Computed values

- monoclinic ordered GeS0.5Se0.5 (Cc, monoclinic): rev-vdW-DF2 theoretical bandgap 0.89 eV [expt.: GeS0.5Se0.5 (alloy, Pnma): band gap 1.38 eV (polarised absorption and photoreflectance)]